{"formula": "pyrite-type GeO2", "case": "cell parameters taken from RuO2", "xc": "r²SCAN", "polycrystalline shear modulus in the Voigt-Reuss-Hill approximation [GPa]": 117.7, "E_Hill [GPa]": 288.6, "elastic stiffness constant C11 [GPa]": 323.1, "elastic stiffness constant C12 [GPa]": 101.7, "elastic stiffness constant C44 [GPa]": 122.6, "experimental value": "unstrained GeO2 (amorphous): shear modulus = 18 GPa, Young's modulus = 43 GPa"}
{"formula": "Fe-Pt-Pd-Ni compound FePtPd2Ni4", "sg": "No. 99", "xc": "EAM (force field)", "polycrystalline shear modulus in the Voigt-Reuss-Hill approximation [GPa]": 56.88, "E_Hill [GPa]": 153.9, "elastic stiffness constant C11 [GPa]": 226.1, "elastic stiffness constant C12 [GPa]": 140.4, "elastic stiffness constant C13 [GPa]": 158.3, "elastic stiffness constant C33 [GPa]": 198.5}
{"formula": "As2GaIn2P", "sg": "No. 115", "xc": "PET-MAD-S 1.6+D3(BJ) (machine-learned potential)", "polycrystalline shear modulus in the Voigt-Reuss-Hill approximation [GPa]": 32.34, "E_Hill [GPa]": 82.92, "elastic stiffness constant C11 [GPa]": 111.8, "elastic stiffness constant C12 [GPa]": 27.37, "elastic stiffness constant C13 [GPa]": 49.35, "elastic stiffness constant C33 [GPa]": 94.94}
{"formula": "hafnium vanadium nitride Hf3VN4", "sg": "No. 221", "xc": "MACE-MPA-0 (machine-learned potential)", "polycrystalline shear modulus in the Voigt-Reuss-Hill approximation [GPa]": 132.2, "E_Hill [GPa]": 340.5, "elastic stiffness constant C11 [GPa]": 474.5, "elastic stiffness constant C12 [GPa]": 165.1, "elastic stiffness constant C44 [GPa]": 119.0, "Poisson's ratio ν_H in the Hill approximation": 0.288}
{"formula": "rock-salt SnS", "sg": "Fm-3m", "xc": "GGA-PBEsol", "polycrystalline shear modulus in the Voigt-Reuss-Hill approximation [GPa]": 33.25, "E_Hill [GPa]": 84.33, "elastic stiffness constant C11 [GPa]": 152.9, "elastic stiffness constant C12 [GPa]": 14.50, "elastic stiffness constant C44 [GPa]": 19.36, "Poisson's ratio ν_H in the Hill approximation": 0.268, "experimental value": "SnS (Pnma): shear modulus = 23.1 GPa (at room temperature, from the speeds of sound, on a sintered polycrystal), Young's modulus = 39.6 GPa (ultrasonic pulse echo), Poisson's ratio = 0.251 (polycrystal, 97% dense, ultrasonic longitudinal and transverse speeds)"}
{"formula": "zinc-blende CdSe", "sg": "F-43m", "xc": "PBE+D3(BJ)", "polycrystalline shear modulus in the Voigt-Reuss-Hill approximation [GPa]": 13.66, "E_Hill [GPa]": 37.57, "elastic stiffness constant C11 [GPa]": 60.27, "elastic stiffness constant C12 [GPa]": 45.47, "elastic stiffness constant C44 [GPa]": 20.56, "experimental value": "CdSe (F-43m): Young's modulus = 53 GPa (film, on GaSb (211)B substrate, nanoindentation); CdSe (P63mc): shear modulus = 15.3 GPa"}
{"formula": "La2FeCoO6", "sg": "C2/c", "xc": "PET-OMat-S (machine-learned potential)", "polycrystalline shear modulus in the Voigt-Reuss-Hill approximation [GPa]": 63.64, "E_Hill [GPa]": 165.9, "highest Γ-point phonon frequency of the simulation cell [cm⁻¹]": 653.9, "relative energy vs. P-1 ordering [meV/atom]": 9.736, "Poisson's ratio ν_H in the Hill approximation": 0.303, "isotropic aggregate V_P [km/s]": 5.742}
{"formula": "cerium lanthanum oxide Ce2LaO3", "sg": "No. 164", "xc": "SevenNet-0 (machine-learned potential)", "polycrystalline shear modulus in the Voigt-Reuss-Hill approximation [GPa]": 54.04, "E_Hill [GPa]": 143.1, "elastic stiffness constant C11 [GPa]": 202.7, "elastic stiffness constant C12 [GPa]": 97.27, "elastic stiffness constant C13 [GPa]": 105.3, "elastic stiffness constant C33 [GPa]": 198.2}
{"formula": "magnesium cadmium manganese sulfide MgCd2MnS4", "sg": "No. 6", "xc": "MACE-MPA-0 (machine-learned potential)", "polycrystalline shear modulus in the Voigt-Reuss-Hill approximation [GPa]": 14.77, "E_Hill [GPa]": 40.58}
{"formula": "YSc2N3", "sg": "P4/mmm", "xc": "GGA-PBEsol", "remark": "doubtful", "polycrystalline shear modulus in the Voigt-Reuss-Hill approximation [GPa]": 145.7, "E_Hill [GPa]": 349.4, "elastic stiffness constant C11 [GPa]": 386.7, "elastic stiffness constant C12 [GPa]": 96.28, "elastic stiffness constant C13 [GPa]": 94.52, "elastic stiffness constant C33 [GPa]": 396.1}
{"formula": "barium lead tin oxide Ba2PbSnO6", "sg": "No. 123", "xc": "MACE-MPA-0 (machine-learned potential)", "polycrystalline shear modulus in the Voigt-Reuss-Hill approximation [GPa]": 65.27, "E_Hill [GPa]": 164.3, "elastic stiffness constant C11 [GPa]": 214.5, "elastic stiffness constant C12 [GPa]": 66.39, "elastic stiffness constant C13 [GPa]": 61.43, "elastic stiffness constant C33 [GPa]": 212.1}
{"formula": "aluminum indium gallium oxide AlIn2GaO6", "sg": "No. 146", "xc": "MACE-MPA-0 (machine-learned potential)", "polycrystalline shear modulus in the Voigt-Reuss-Hill approximation [GPa]": 81.32, "E_Hill [GPa]": 210.1, "elastic stiffness constant C11 [GPa]": 320.3, "elastic stiffness constant C12 [GPa]": 146.1, "elastic stiffness constant C13 [GPa]": 91.98, "elastic stiffness constant C33 [GPa]": 241.4}
{"formula": "wurtzite InAs", "sg": "P63mc", "xc": "GFN1-xTB (tight binding)", "polycrystalline shear modulus in the Voigt-Reuss-Hill approximation [GPa]": 14.06, "E_Hill [GPa]": 38.75, "elastic stiffness constant C11 [GPa]": 72.18, "elastic stiffness constant C12 [GPa]": 45.87, "elastic stiffness constant C13 [GPa]": 37.78, "elastic stiffness constant C33 [GPa]": 90.78, "experimental value": "InAs (F-43m): Young's modulus = 76 GPa (polycrystal); InAs (zincblende, F-43m): shear modulus = 31.4 GPa (isotropic polycrystal average)"}
{"formula": "indium aluminum phosphide In2AlP3", "sg": "No. 156", "xc": "GGA-PBEsol", "polycrystalline shear modulus in the Voigt-Reuss-Hill approximation [GPa]": 35.78, "E_Hill [GPa]": 92.19, "elastic stiffness constant C11 [GPa]": 127.0, "elastic stiffness constant C12 [GPa]": 48.63, "elastic stiffness constant C13 [GPa]": 40.86}
{"formula": "barium aluminum hafnium oxide BaAl2HfO6", "sg": "No. 123", "xc": "MACE-MPA-0 (machine-learned potential)", "polycrystalline shear modulus in the Voigt-Reuss-Hill approximation [GPa]": 89.82, "E_Hill [GPa]": 231.0, "elastic stiffness constant C11 [GPa]": 274.2, "elastic stiffness constant C12 [GPa]": 174.1, "elastic stiffness constant C13 [GPa]": 106.6, "elastic stiffness constant C33 [GPa]": 298.3}
{"formula": "AlGaNP", "sg": "No. 156", "xc": "PET-OMat-S (machine-learned potential)", "polycrystalline shear modulus in the Voigt-Reuss-Hill approximation [GPa]": 52.03, "E_Hill [GPa]": 132.7, "elastic stiffness constant C11 [GPa]": 163.2, "elastic stiffness constant C12 [GPa]": 54.45, "elastic stiffness constant C13 [GPa]": 56.03, "elastic stiffness constant C33 [GPa]": 238.7}
{"formula": "Mg3Hg2ZnS6", "sg": "P3m1", "xc": "PET-OMAD-S (machine-learned potential)", "polycrystalline shear modulus in the Voigt-Reuss-Hill approximation [GPa]": 16.64, "E_Hill [GPa]": 45.64, "elastic stiffness constant C11 [GPa]": 82.07, "elastic stiffness constant C12 [GPa]": 50.29, "elastic stiffness constant C13 [GPa]": 43.65, "elastic stiffness constant C33 [GPa]": 93.75}
{"formula": "AsK4SbZn", "sg": "No. 160", "xc": "GGA-PBE", "polycrystalline shear modulus in the Voigt-Reuss-Hill approximation [GPa]": 6.27, "E_Hill [GPa]": 16.31, "elastic stiffness constant C11 [GPa]": 24.69, "elastic stiffness constant C12 [GPa]": 7.94, "elastic stiffness constant C13 [GPa]": 5.74}
{"formula": "Bi3AlO6", "sg": "R3", "xc": "SevenNet-l3i5 (machine-learned potential)", "polycrystalline shear modulus in the Voigt-Reuss-Hill approximation [GPa]": 14.89, "E_Hill [GPa]": 42.43, "elastic stiffness constant C11 [GPa]": 162.7, "elastic stiffness constant C12 [GPa]": 129.7, "elastic stiffness constant C13 [GPa]": 61.59, "elastic stiffness constant C33 [GPa]": 92.57}
{"formula": "Cd4SSeTe2", "sg": "No. 123", "xc": "PET-OMat-S (machine-learned potential)", "polycrystalline shear modulus in the Voigt-Reuss-Hill approximation [GPa]": 25.40, "E_Hill [GPa]": 65.75, "elastic stiffness constant C11 [GPa]": 93.62, "elastic stiffness constant C12 [GPa]": 32.69, "elastic stiffness constant C13 [GPa]": 32.06, "elastic stiffness constant C33 [GPa]": 99.13}
{"formula": "potassium indium gallium selenide K2InGaSe4", "sg": "No. 121", "xc": "MACE-MPA-0 (machine-learned potential)", "polycrystalline shear modulus in the Voigt-Reuss-Hill approximation [GPa]": 8.17, "E_Hill [GPa]": 21.34, "elastic stiffness constant C11 [GPa]": 26.51, "elastic stiffness constant C12 [GPa]": 11.40, "elastic stiffness constant C13 [GPa]": 5.43, "elastic stiffness constant C33 [GPa]": 79.65}
{"formula": "strontium lead oxide SrPbO3", "sg": "No. 221", "xc": "r²SCAN", "polycrystalline shear modulus in the Voigt-Reuss-Hill approximation [GPa]": 67.94, "E_Hill [GPa]": 173.2, "elastic stiffness constant C11 [GPa]": 253.7, "elastic stiffness constant C12 [GPa]": 65.46, "elastic stiffness constant C44 [GPa]": 54.49, "Poisson's ratio ν_H in the Hill approximation": 0.275}
{"formula": "copper indium gallium oxide Cu2InGaO4", "sg": "No. 51", "xc": "SevenNet-0+D3(BJ) (machine-learned potential)", "polycrystalline shear modulus in the Voigt-Reuss-Hill approximation [GPa]": 36.10, "E_Hill [GPa]": 99.92, "Poisson's ratio ν_H in the Hill approximation": 0.384, "isotropic aggregate V_P [km/s]": 5.553, "polycrystalline shear wave velocity [km/s]": 2.412, "elastic Debye temperature θ_D [K]": 348.9}
{"formula": "Ru-Cu compound RuCu4", "sg": "No. 166", "xc": "PET-OMat-S (machine-learned potential)", "polycrystalline shear modulus in the Voigt-Reuss-Hill approximation [GPa]": 64.37, "E_Hill [GPa]": 170.8, "elastic stiffness constant C11 [GPa]": 280.2, "elastic stiffness constant C12 [GPa]": 129.0, "elastic stiffness constant C13 [GPa]": 97.65, "elastic stiffness constant C33 [GPa]": 269.3}
{"formula": "MoSn2", "sg": "P6222", "xc": "r²SCAN", "polycrystalline shear modulus in the Voigt-Reuss-Hill approximation [GPa]": 80.89, "E_Hill [GPa]": 202.5, "elastic stiffness constant C11 [GPa]": 235.9, "elastic stiffness constant C12 [GPa]": 70.10, "elastic stiffness constant C13 [GPa]": 86.18}
{"formula": "tantalum arsenide TaAs", "sg": "No. 109", "xc": "GGA-PBEsol", "polycrystalline shear modulus in the Voigt-Reuss-Hill approximation [GPa]": 98.55, "E_Hill [GPa]": 252.3, "elastic stiffness constant C11 [GPa]": 309.2, "elastic stiffness constant C12 [GPa]": 169.5, "elastic stiffness constant C13 [GPa]": 131.2, "elastic stiffness constant C33 [GPa]": 257.9}
{"formula": "MgHg2S2Se", "sg": "P3m1", "xc": "PET-OMAD-S (machine-learned potential)", "polycrystalline shear modulus in the Voigt-Reuss-Hill approximation [GPa]": 13.69, "E_Hill [GPa]": 37.84, "elastic stiffness constant C11 [GPa]": 78.78, "elastic stiffness constant C12 [GPa]": 45.64, "elastic stiffness constant C13 [GPa]": 38.86, "elastic stiffness constant C33 [GPa]": 79.44}
{"formula": "ZrSi3C2Ge2", "sg": "P3m1", "xc": "PET-OMat-S (machine-learned potential)", "polycrystalline shear modulus in the Voigt-Reuss-Hill approximation [GPa]": 42.04, "E_Hill [GPa]": 110.6, "elastic stiffness constant C11 [GPa]": 149.9, "elastic stiffness constant C12 [GPa]": 72.34, "elastic stiffness constant C13 [GPa]": 66.23, "elastic stiffness constant C33 [GPa]": 192.8}
{"formula": "GeO8SiSn2", "sg": "No. 5", "xc": "SevenNet-0 (machine-learned potential)", "polycrystalline shear modulus in the Voigt-Reuss-Hill approximation [GPa]": 15.12, "E_Hill [GPa]": 30.65, "Poisson's ratio ν_H in the Hill approximation": 0.013, "isotropic aggregate V_P [km/s]": 2.897, "polycrystalline shear wave velocity [km/s]": 2.034, "elastic Debye temperature θ_D [K]": 252.4}
{"formula": "Cr-Mo-Al compound CrMoAl8", "sg": "No. 12", "xc": "PET-OMat-S (machine-learned potential)", "polycrystalline shear modulus in the Voigt-Reuss-Hill approximation [GPa]": 57.87, "E_Hill [GPa]": 147.8, "Poisson's ratio ν_H in the Hill approximation": 0.277, "isotropic aggregate V_P [km/s]": 6.832, "polycrystalline shear wave velocity [km/s]": 3.795, "elastic Debye temperature θ_D [K]": 509.9}
{"formula": "indium gallium sulfide InGaS3", "sg": "No. 194", "xc": "SevenNet-0 (machine-learned potential)", "polycrystalline shear modulus in the Voigt-Reuss-Hill approximation [GPa]": 17.71, "E_Hill [GPa]": 48.89, "elastic stiffness constant C11 [GPa]": 89.00, "elastic stiffness constant C12 [GPa]": 70.38, "elastic stiffness constant C13 [GPa]": 50.64, "elastic stiffness constant C33 [GPa]": 92.87}
{"formula": "zirconium molybdenum nitride Zr2MoN3", "sg": "No. 164", "xc": "SevenNet-0 (machine-learned potential)", "polycrystalline shear modulus in the Voigt-Reuss-Hill approximation [GPa]": 39.25, "E_Hill [GPa]": 112.2, "elastic stiffness constant C11 [GPa]": 305.6, "elastic stiffness constant C12 [GPa]": 234.5, "elastic stiffness constant C13 [GPa]": 247.0, "elastic stiffness constant C33 [GPa]": 330.6}